With GGA-PBEsol, we obtain for Ga2SbBi [I-42d] (remark: without LO-TO splitting) a top optical phonon of 209 cm-1.
With r2SCAN+rVV10, we obtain for NbSTe [P3m1] (remark: without LO-TO splitting) a top optical phonon of 342 cm-1.
Calculations on Pb2NH [P-3m1] with rVV10 (remark: without LO-TO splitting) yield a top optical phonon of 507 cm-1.
Calculations on CsK2RbAu2P2 [Pm] ((001) biaxial strain, ε_∥ = +2%, ε_⊥ = 0) with r²SCAN (remark: without LO-TO splitting) yield a top optical phonon of 298 cm-1.
Calculations on Zr3VO [Pm-3m] with PBEsol+U (remark: without LO-TO splitting) yield a top optical phonon of 539 cm-1.
With GGA-PBEsol, we obtain for Hf2GaC [P63/mmc] (remark: without LO-TO splitting) a top optical phonon of 611 cm-1.
With rigid-ion Morse (force field), we obtain for Sr2CaO3 [P-3m1] (-0.5% biaxial strain in the (0001) plane) (remark: without LO-TO splitting) a top optical phonon of 510 cm-1.
With r²SCAN, we obtain for NbSb4 [C2/c] (remark: without LO-TO splitting) a top optical phonon of 221 cm-1.
Calculations on SrPb3S4 [R-3m] (-0.5% uniaxial strain parallel to [1-100]) with r²SCAN (remark: without LO-TO splitting) yield a top optical phonon of 251 cm-1.
With SevenNet-0 (machine-learned potential), we obtain for BaSbO3 [R-3] (remark: without LO-TO splitting) a top optical phonon of 417 cm-1. Experiment gives BaSbO3 (breathing-distorted cubic perovskite, Fm-3m) a highest zone-centre phonon of 672 cm⁻¹ (powder, Raman scattering).
Calculations on Sc3Cu2Zn [P4/mmm] (-0.5% uniaxial strain parallel to [110]) with HSE (remark: without LO-TO splitting) yield a top optical phonon of 235 cm-1.
Calculations on ZrAuAl [P63mc] with GGA-PBEsol (remark: without LO-TO splitting) yield a top optical phonon of 318 cm-1.
With PET-OMAD-S (machine-learned potential), we obtain for Zr2TiRh9 [P-3m1] (remark: without LO-TO splitting) a top optical phonon of 229 cm-1.
Calculations on tellurium(IV) oxide [Fdd2] with PET-OMAD-S (machine-learned potential) (remark: without LO-TO splitting) yield a top optical phonon of 670 cm-1. Measurements on TeO2 (P41212) find a highest zone-centre phonon of 786 cm⁻¹ (at 85 K, by Raman scattering, on a single crystal).
With r2SCAN+D3(BJ), we obtain for H2SO4 [C2/c] (remark: without LO-TO splitting) a top optical phonon of 3182 cm-1.
Calculations on LuVS4 [C2/c] with GGA-PBEsol (remark: without LO-TO splitting) yield a top optical phonon of 426 cm-1.
With r²SCAN, we obtain for KCd2InSe4 [I-42m] (remark: without LO-TO splitting) a top optical phonon of 218 cm-1.
With r²SCAN, we obtain for ScYN2 [Pmmn] (remark: without LO-TO splitting) a top optical phonon of 590 cm-1.
Calculations on Ni5Al3 [Cmmm] (+3% biaxial strain in the (010) plane) with HSE12s (remark: without LO-TO splitting) yield a top optical phonon of 377 cm-1.
With HISS+SOC, we obtain for Na2LiGaI4 [I4/mmm] (remark: without LO-TO splitting) a top optical phonon of 205 cm-1.
Calculations on Be3Zn3S5Se [P3m1] (+1% biaxial strain in the (0001) plane) with GGA-PBEsol (remark: without LO-TO splitting) yield a top optical phonon of 619 cm-1.
With GGA-PBEsol, we obtain for CdZn4Se4Te [R3m] (1 GPa) (remark: without LO-TO splitting) a top optical phonon of 233 cm-1.
Calculations on InBrI2 [P-1] with HSE06+D3 (remark: without LO-TO splitting) yield a top optical phonon of 225 cm-1.
With HSE, we obtain for NbCuSn [P63/mmc] (remark: without LO-TO splitting) a top optical phonon of 211 cm-1.
Calculations on PbCl4 [I-42m] (at 1.5 GPa) with rVV10 (remark: without LO-TO splitting) yield a top optical phonon of 313 cm-1.
Calculations on SrAg2Te2 [P-3m1] with HSE (remark: without LO-TO splitting) yield a top optical phonon of 126 cm-1.
Calculations on Pb4Zn2S3Se3 [P3m1] with r²SCAN (remark: without LO-TO splitting) yield a top optical phonon of 290 cm-1.
Calculations on CsSrH2F [P4/mmm] with DFT-LDA (remark: without LO-TO splitting) yield a top optical phonon of 1139 cm-1.
Calculations on YbNi4Zn [F-43m] with MACE-MPA-0 (machine-learned potential) (remark: without LO-TO splitting) yield a top optical phonon of 306 cm-1.
Calculations on TiIr2 [Cmmm] with r²SCAN (remark: without LO-TO splitting) yield a top optical phonon of 311 cm-1.
With r²SCAN, we obtain for InGaAsSb [Pmm2] (-1.5% uniaxial strain parallel to [100]) (remark: without LO-TO splitting) a top optical phonon of 240 cm-1.
Calculations on Y2InN [P63/mmc] with PET-OMat-S (machine-learned potential) (remark: without LO-TO splitting) yield a top optical phonon of 374 cm-1.